DFT results

Formula, Space group, System, Theory, Remark, Result, expt.
Al2 Ga1 In1 N4, No. 111, -, DFT-PBEsol, -, ΔHf -0.82 eV per atom, -
Au1 Sb1 Te2, No. 160, -1% isotropic strain within the (0001) plane, DFT-PBE, -, average volume per atom 27.7 Å^3/atom, -
Ge5Si, P-3m1, "-3% biaxial strain in the (0001) plane, other dimensions held", GFN1-xTB (tight binding), -, lowest ω_opt(Γ) (< 0 if imaginary) 18.25 1/cm, -
Nb1 O9 Rb3 Ta2, No. 164, in the K3Ta2NbO9 lattice, HSE06@PBE, -, calculated VBM–CBM gap 3.67 eV, -
NaCl-type LaAs, -, -, PET-MAD-S 1.6 (machine-learned potential), -, VRH shear modulus G 44.78 GPa; modulus of elasticity (Hill average) 108.0 GPa; stiffness matrix element C11 156.5 GPa; stiffness matrix element C12 13.70 GPa; stiffness matrix element C44 32.45 GPa, -
Lu2CH2, No. 119, -, DFT-r2SCAN, -, conduction-band effective mass 1.49 m_e, -
wurtzite CuI, -, -, DFT-HSE06, -, calculated minimum direct band gap 2.666 eV, CuI (F-43m): band gap 3.0 eV (approximate)
Ir1 Ni5 Pd2 Si8, No. 6, uniaxial strain ∥ [100]: -0.75%, DFT-PBE, -, "density of states within about 0.4 eV of the Fermi energy 0.307 states/eV per atom; total energy per atom referenced to zero strain 0.420 meV per atom; σ (uniaxial, tension positive) -1.267 GPa", -
ordered Al0.25Ga0.75N, No. 156, uniaxial strain ∥ [11-20]: -2.25%, AM05, -, conduction-band effective mass 0.20 m_e, -
ordered Ga1.5Al0.5O3, No. 8, uniaxial strain ∥ [001]: -0.75%, GFN1-xTB (tight binding), -, "total energy per atom referenced to zero strain 0.359 meV per atom; σ (uniaxial, tension positive) -1.374 GPa", -
ordered In0.5Al0.5N, No. 156, uniaxial strain ∥ [0001]: +1%, DFT-PBE, -, unit-cell edge length a 3.329 angstrom; c-axis length 5.555 angstrom; mass density 5.290 g/cc; average nearest-neighbour interatomic distance 1.972 angstrom; min. In–1NN distance 2.120 angstrom; longest In bond length in the first coordination shell 2.215 angstrom, -
Hf1 N2 V1, No. 123, -, DFT-PBE, -, density of states within about 0.2 eV of the Fermi energy 0.686 states/eV per atom; average Fermi velocity 3.940 10⁵ m/s, -
Au1 In1 Te2, No. 156, -, DFT-r2SCAN, doubtful: it includes the strain energy of another functional's geometry, ΔHf -0.25 eV per atom, -
Co5 Cu1 Ru1, No. 187, sheared by +3.6% between the [0001] and [1-100] axes, DFT-PBE, -, calculated VBM–CBM gap 0.00 eV, -
Ga1 Se1, -, 2D form, DFT-HSE06, -, calculated VBM–CBM gap 3.09 eV, -
ordered AlSe0.75S0.25, No. 156, uniaxial strain ∥ [11-20]: +1%, PBE+D3, -, average volume per atom 24.5 Å^3/atom, -
Mo1 S2 Te2 W1, No. 187, sheared by +2.25% between the [11-20] and [0001] axes, DFT (LDA), -, total energy per atom referenced to zero strain 0.740 meV per atom; shear stress σs 0.509 GPa, -
WMoSSe3, P3m1, -3% biaxial strain in the (0001) plane, PET-OMat-S+D3(BJ) (machine-learned potential), -, total energy per atom referenced to zero strain 25.93 meV per atom; direction-averaged in-plane stress σip (positive for tension) -7.536 GPa, -
ordered Al0.5Ga0.5N, No. 156, uniaxial strain ∥ [1-100]: -1.5%, DFT (LDA), -, average volume per atom 10.6 Å^3/atom, -
Ba2 F6 O1 Ti1, No. 9, uniaxial strain ∥ [010]: -1.5%, PET-OMat-S (machine-learned potential), -, average volume per atom 16.1 Å^3/atom, unstrained Ba2 F6 O1 Ti1 (Cc): volume 15.49 Å³/atom (diffraction)
Al2 In1 P3, No. 156, uniaxial strain ∥ [1-100]: +1%, AM05, -, average volume per atom 22.3 Å^3/atom, -
Cd2 Hg1 S4 Zn1, No. 156, "+1.6% equibiaxial strain in (0001), other strain components zero", DFT-PBE, -, calculated minimum direct band gap 0.613 eV, -
O6 Pb2 Ti1 Zr1, No. 38, -, MACE-MPA-0 (machine-learned potential), -, VRH shear modulus G 25.23 GPa; modulus of elasticity (Hill average) 67.03 GPa; Poisson's ratio (Hill) 0.328; polycrystalline P-wave velocity 3.689 km/s; transverse wave speed cT in a polycrystalline solid 1.866 km/s; Debye temperature from elastic constants 253.2 K, "PbZr0.5Ti0.5O3 (alloy): shear modulus 30 GPa (ceramic, sample possibly porous)"
Co2 Fe2 Ni1, No. 160, -, SevenNet-0 (machine-learned potential), without LO-TO splitting, highest-frequency Γ mode without LO–TO splitting 309 1/cm, -
WSSe, -, "sheet, +1.5% uniaxial strain along a shortest lattice vector, other dimensions held", DFT-HSE06, -, calculated minimum direct band gap 2.218 eV, -
O6 Pb1 Sn1 Sr2, No. 87, -, DFT-PBE, doubtful, average high-frequency dielectric constant 5.838; directionally averaged long-wavelength refractive index 2.416, -
Bi1 Sb1 Se3, -, 2D form, DFT-PBE, -, hole effective mass (harmonic mean over directions) 0.872 m_e, -
Mo1 N3 Ta1 W1, No. 146, -, PET-MAD-S 1.6 (machine-learned potential), -, average volume per atom 10.3 Å^3/atom, -
Al1 In1 N3 Y1, No. 156, -, DFT-PBE, -, hole effective mass (harmonic mean over directions) 0.667 m_e, -
Cd8 S3 Se3 Te2, No. 99, -, DFT (LDA), -, average volume per atom 22.5 Å^3/atom, -
cubic perovskite AlBiO3, Pm-3m, -, MACE-MPA-0 (machine-learned potential), -, polycrystalline P-wave velocity 6.234 km/s; transverse wave speed cT in a polycrystalline solid 3.472 km/s; Debye temperature from elastic constants 517.1 K, -
ordered PtGe0.125Si0.875, No. 6, in the Ni8GeSi7 lattice, DFT-PBEsol, -, density of states within about 0.4 eV of the Fermi energy 0.200 states/eV per atom, -